orthorhombic PtIr2TeSe5 (No. 62)
functional: r2SCAN
G-modulus: 38 GPa
modulus of elasticity in tension: 97 GPa

beta-Si3N4(10-10) surface
functional: r2SCAN
remark: may be polar
surface energy: 2.8 J/m2
measured: Si3N4 (phase not stated): mean surface energy = 1.8 J/m² (clean powder)

(SF3)(BF4) (I-4), (301) surface
functional: r2SCAN+rVV10
remark: perhaps lowered by a distortion
surface energy: 0.1 J/m2

Zn3GeP2Se2 (P-4m2), temperature: 300
functional: r2SCAN+rVV10
κL along c at 300 K (r2SCAN-BTE): 12.84 W/mK

trigonal BaMg2WN4 (No. 152)
functional: a fit to the RPA's screening (on r2SCAN's bands)
screening parameter: 1.33 Å⁻¹

orthorhombic Mn2FeGa (No. 44)
functional: r2SCAN+DMFT at 600 K with a fixed double counting, paramagnetic, from the conductivity under 0.5 eV
plasma energy from the DMFT conductivity integrated up to 0.5 eV: 3.86 eV

monoclinic TlB4N4 (No. 10)
functional: r2SCAN+rVV10
formation enthalpy: -1.2 eV/atom

SrCu3O4 (Pm-3n)
functional: HSE06
calculated smallest direct band-gap energy Eg,dir: 2.65 eV
crystallographic density Dx: 6.21 g/cm3
decomposition energy (negative if stable): 88 meV atom⁻¹

B2 HfCo (No. 221)
functional: r2SCAN+rVV10
formation enthalpy: -0.4 eV/atom
measured: formation enthalpy = -85.6 kJ/mol (298 K, direct synthesis calorimetry)

hexagonal Y2Tc3Rh (No. 194)
functional: PBEsol
magnetization M: 0.0 Bohr magnetons per atom

Nb2FeCoSnSb (R3m)
functional: r2SCAN+rVV10
crystallographic density Dx: 8.70 g/cm3
cohesive energy Ec: 5.25 eV/atom

PtHg (P4/mmm)
functional: r2SCAN
volume per atom: 18 Å3/atom
measured: volume = 16.88 Å³/atom (diffraction)

monoclinic Bi2Ge3Se6 (No. 8)
functional: r2SCAN+D4
formation enthalpy: -0.3 eV/atom

β-As2Te3
functional: HSE06
calculated smallest direct band-gap energy Eg,dir: 0.41 eV
measured: As2Te3 (C2/m): band gap = 1.0 eV (298 K)

orthorhombic CoPt (No. 51)
functional: r2SCAN
formation enthalpy: -0.1 eV/atom
measured: CoPt (P4/mmm): formation enthalpy = -26.8 kJ/mol (ordered)

VF2 (P-3m1)
functional: r2SCAN+U+rVV10
volume per atom: 12 Å3/atom
measured: VF2 (P42/mnm): volume = 12.44 Å³/atom (diffraction)

trigonal BeAlAsTe (No. 156), temperature: 300, grain: 20
functional: Boltzmann equation in PET-MAD, on a structure that the potential relaxed and DFT didn't
mean LTC in 20 nm grains at 300 K from Boltzmann transport calculations using a machine-learned force field: 6.21 W/mK

cubic Ba4Sn3SbO12 (No. 229)
functional: PBEsol
G-modulus: 89 GPa
modulus of elasticity in tension: 222 GPa

Y2GaSiI2 (P3m1)
functional: r2SCAN
formation enthalpy: -1.2 eV/atom

Pb2GeO6 (P321), (10-12) surface
functional: r2SCAN
surface energy: 1.1 J/m2

CaIn2O4 (Fd-3m)
functional: r2SCAN
G-modulus: 41 GPa
modulus of elasticity in tension: 112 GPa

hexagonal CsK2P (No. 186)
functional: r2SCAN+rVV10
formation enthalpy: -0.3 eV/atom

cubic CePd6O8 (No. 200)
functional: r2SCAN
magnetization M: 0.0 Bohr magnetons per atom

rhombohedral Mo2Os2N (No. 166)
functional: vdW-DF-cx
crystallographic density Dx: 15.44 g/cm3
decomposition energy (negative if stable): 31 meV atom⁻¹
DOS at the Fermi level: 0.61 per eV per atom